SrCrSnAs2 in Pbcm by r2SCAN (remark: the magnetic order is undecided) -> net magnetic moment μ 0.59 μB per atom
trigonal Be2GeON2 in P3m1, no. 156 by r2SCAN -> volume 8.6 Å³ per atom
trigonal lithium manganese selenide LiMnSe2 in P-31m, no. 162 by r2SCAN -> volume 18.3 Å³ per atom
NbVCr2Al2 in P-3m1 by r2SCAN -> enthalpy of formation -0.16 eV/atom
pyrochlore Y2Mn2O7 by HSE06 -> computed band-gap energy 2.71 eV
Ba2SnTcO6 in P4/mmm by HSE06 -> net magnetic moment μ 0.00 μB per atom
orthorhombic lithium tantalum niobium nitride LiTaNb2N4 in Pnn2, no. 34, (100) slab by r2SCAN -> surface energy per unit area 2.34 J m⁻²
GdTi4Fe5 in P4/m, (130) surface by r2SCAN -> surface energy per unit area 1.83 J m⁻²
monoclinic GaAlO3 in C2/m by HSE06 -> computed minimum direct energy gap 5.20 eV [lab value: GaAlO3 (alloy, R-3c): band gap = 6.45 eV (film, XPS energy-loss onset)]
orthorhombic AcSbS3 in P2_12_12_1, no. 19 by r2SCAN+rVV10 -> density 5.85 g/cm3, energy above the lowest-energy combination of other phases -23 meV per atom, E_coh 4.63 eV/atom
rhombohedral hafnium zirconium oxide HfZr2O6 in R-3m, no. 166 by r2SCAN -> volume 12.5 Å³ per atom
rhombohedral aluminum fluoride in R3m, no. 160 by HSE06 -> computed band-gap energy 8.52 eV [lab value: AlF3 (R-3c): band gap = 11.0 eV (approximate value)]
Ti2GeO3 in Cmc21 by r2SCAN+U -> maximum magnetic moment on an individual atom 0.65 Bohr magnetons, net magnetization 0.00 T
cubic manganese cobalt iridium silicide MnCoIrSi in F-43m, no. 216, transition: Curie by r2SCAN linear response, Monte Carlo -> T_C (linear response) 1208 K
orthorhombic indium aluminum arsenide InAl2As3 in Imm2, no. 44, light: lamp, lifetime: 1, gap: HSE06, bands: semilocal by AMSET (on r2SCAN's bands) -> μ_n in the cell 1219.7 cm²/Vs, hole mobility in the cell 179.6 cm²/Vs
tetragonal nickel palladium telluride Ni2Pd4Te in P4/mmm, no. 123, double counting: fixed, bands: pbesol, kelvin: 600 by PBEsol+DMFT at 600 K with a fixed double counting, paramagnetic -> band gap of the paramagnetic state from DMFT 0.0 eV, mass enhancement m*/m from DFT+DMFT 2.90, γ_DMFT per f.u. 46.2 mJ/(mol K²), largest long-lived local moment of the paramagnet along a single axis from dynamical mean-field theory 0.70 Bohr magnetons, largest DMFT instantaneous on-site magnetic moment (z component) 1.05 Bohr magnetons